{"formula": "SrAg2F8", "sg": "I422", "xc": "GGA-PBEsol", "E_f [eV per atom]": -1.9}
{"formula": "lanthanum tungsten nitride", "sg": "C2/m", "xc": "HSE", "atomic volume [A^3/atom]": 16}
{"formula": "51R-SiC", "sg": "R3m", "case": "+1.2% uniaxial strain along [0001]", "xc": "r²SCAN", "calculated electronic band gap [eV]": 2.3, "measured": "unstrained SiC (2H, P63mc): band gap 3.2 eV"}
{"formula": "NbRu5CuAl5", "sg": "I-4m2", "xc": "GGA-PBEsol", "atomic volume [A^3/atom]": 14}
{"formula": "C5N4", "sg": "R3c", "case": "at 3 GPa", "xc": "HSE06+D3", "atomic volume [A^3/atom]": 12}
{"formula": "In6PAs5", "sg": "C222", "case": "biaxially strained by +1% in the (100) plane", "xc": "r²SCAN", "atomic volume [A^3/atom]": 28}
{"formula": "pyrite-type GeN2", "case": "under uniaxial strain of -3% in the [111] direction", "xc": "r²SCAN", "atomic volume [A^3/atom]": 8}
{"formula": "Hf2TiGeO8", "sg": "Cmmm", "xc": "r²SCAN", "atomic volume [A^3/atom]": 11}
{"formula": "CsLaSTe", "sg": "R3m", "case": "biaxially strained by -3.6% in the (0001) plane", "xc": "CHGNet 0.3.0 (machine-learned potential)", "atomic volume [A^3/atom]": 36}
{"formula": "LaGaB2O6", "sg": "R-3", "xc": "GGA-PBEsol", "Voigt–Reuss–Hill shear modulus [GPa]": 52.69, "Young's modulus (Voigt–Reuss–Hill average) [GPa]": 142.1, "c11 [GPa]": 294.9, "c12 [GPa]": 132.0, "c13 [GPa]": 109.8}
{"formula": "Cu4P3Se4", "sg": "P-1", "xc": "PET-OMAD-S (machine-learned potential)", "E_f [eV per atom]": -0.1}
{"formula": "CaEu2Al6Ge6", "sg": "P-31m", "case": "-4.5% biaxial strain in the (0001) plane", "xc": "optPBE-vdW", "net magnetic moment μ [μB per atom]": 0.9}
{"formula": "BaSrRhGe", "sg": "R3m", "case": "biaxially strained by -3% in the (0001) plane", "xc": "r²SCAN", "density of states within about 0.2 eV of the Fermi energy [states/eV per atom]": 0.964, "strain energy E_s [meV atom⁻¹]": 18.94, "mean biaxial stress (tension positive) [GPa]": -3.024}
{"formula": "Cd3ZnSe4", "sg": "P-43m", "xc": "MS-PBEl", "electron effective mass [mₑ]": 0.09}
{"formula": "Rh3Ni5", "sg": "I-4m2", "xc": "r²SCAN", "remark": "doubtful: it includes the strain energy of another functional's geometry", "E_f [eV per atom]": 0.0}
{"formula": "Mg3Sn3Se2Te4", "sg": "C2/m", "case": "under uniaxial strain of +3% in the [001] direction", "xc": "HSE", "longest Te–neighbour distance in the first coordination sphere [angstrom]": 3.356}
{"formula": "BaPb2P2O8", "sg": "R3m", "xc": "LAK", "calculated electronic band gap [eV]": 4.3}
{"formula": "PbSn4Se5", "sg": "R-3m", "xc": "vdW-DF", "remark": "doubtful: it includes the strain energy of another functional's geometry", "E_f [eV per atom]": -0.5}
{"formula": "Sr3Pd3Ga2Sn", "sg": "Imm2", "xc": "HSE", "calculated electronic band gap [eV]": 0.0}
{"formula": "Fe9Co2Pd", "sg": "P4/mmm", "xc": "r²SCAN", "compression modulus [GPa]": 186}
{"formula": "TiMnCo2", "sg": "P4/mmm", "xc": "MACE-MPA-0 (machine-learned potential)", "Voigt–Reuss–Hill shear modulus [GPa]": 71.08, "Young's modulus (Voigt–Reuss–Hill average) [GPa]": 188.3, "c11 [GPa]": 282.4, "c12 [GPa]": 86.05, "c13 [GPa]": 161.8, "c33 [GPa]": 232.0}
{"formula": "Sb2Te2Se", "sg": "Immm", "xc": "MACE-MPA-0 (machine-learned potential)", "remark": "without LO-TO splitting", "highest phonon wavenumber at q = 0 (without LO–TO splitting) [1/cm]": 147, "measured": "Sb2Te2Se (rhombohedral tetradymite-type, R-3m): highest zone-centre phonon 168 cm⁻¹ (300 K, polarised micro-Raman)"}
{"formula": "V2Ni3Pd3", "sg": "Fmmm", "xc": "GGA-PBEsol", "net magnetic moment μ [μB per atom]": 0.3}
{"formula": "Cd6SnS3Se4", "sg": "Cm", "case": "biaxially strained by +2% in the (001) plane", "xc": "DFT-LDA", "density of states within about 0.4 eV of the Fermi energy [states/eV per atom]": 0.099}